Simulation summary

| formula | symmetry | case | functional | remark | result | expt. |
|---|---|---|---|---|---|---|
| chalcopyrite AgAlSe2 | - | point defect Ta_Ag, 1 in 10 | DFT-LDA | doubtful: the moment doesn't fit the electron count, so bands are partly filled on this k-mesh | calculated largest energy gap near the Fermi level 0.974 eV; calculated E_LUMO − E_HOMO 0.000 eV | undoped AgAlSe2 (I-42d): band gap 2.55 eV |
| bixbyite In2O3 | Ia-3 | - | GW (G0W0 from r2SCAN) | - | calculated largest energy gap near the Fermi level 2.309 eV; calculated E_LUMO − E_HOMO 2.309 eV | optical gap 3.7 eV |
| YSc3In2N6 | C2 | point defect O_N (site 1 of 3), 1 in 18 | HSE06 hybrid DFT | - | calculated largest energy gap near the Fermi level 2.598 eV; calculated E_LUMO − E_HOMO 0.000 eV | - |
| LaAuS2 | Pnnm | N substituting for S, 1 in 16 | HSE06 hybrid DFT | - | calculated largest energy gap near the Fermi level 2.341 eV; calculated E_LUMO − E_HOMO 0.000 eV | - |
| GeSi5 | P6_3mc | neutral point defect Va_Si (site 4 of 5), 48-atom cell | r2SCAN meta-GGA | doubtful: the cell, or its vacuum, may be too small for this result | calculated largest energy gap near the Fermi level 0.447 eV; calculated E_LUMO − E_HOMO 0.447 eV | - |
| Mg2BiVO6 | Cmcm | point defect Cl_O (4-fold site), 1 in 24 | DSH | - | calculated largest energy gap near the Fermi level 2.751 eV; calculated E_LUMO − E_HOMO 0.193 eV; total spin moment per cell 1 μ_B; largest on-site spin moment 0.483 μ_B | - |
| AgAlS2 | P3m1 | point defect Ge_Al, 11.1% Ge | MS-B86bl | - | calculated largest energy gap near the Fermi level 0.844 eV; calculated E_LUMO − E_HOMO 0.000 eV | undoped AgAlS2 (chalcopyrite, I-42d): band gap 3.13 eV |
| In2Al5As7 | R3m | Pb substituting for In (site 1 of 2), 1 in 6 | DFT (PBEsol) | doubtful: it relaxed to a cell whose proportions differ from the given one's by over 8% | calculated largest energy gap near the Fermi level 0.376 eV; calculated E_LUMO − E_HOMO 0.000 eV | - |
| CdHg3Zn2S6 | P3m1 | neutral point defect Va_S (site 6 of 6), 36-atom cell | DD-PBE0 | doubtful | calculated largest energy gap near the Fermi level 0.825 eV; calculated E_LUMO − E_HOMO 0.825 eV | - |
| CaBi2SnO6 | R3 | - | WC | - | calculated largest energy gap near the Fermi level 2.992 eV; calculated E_LUMO − E_HOMO 2.992 eV | - |
| PbZnS2 | P3m1 | point defect Se_S (site 4 of 4), 1 in 16 | HSE06+D3(BJ) | - | calculated largest energy gap near the Fermi level 0.884 eV; calculated E_LUMO − E_HOMO 0.884 eV | - |
| Pb5Sn2Se2Te5 | Cm | - | HSE06 hybrid DFT | - | calculated largest energy gap near the Fermi level 0.724 eV; calculated E_LUMO − E_HOMO 0.724 eV | - |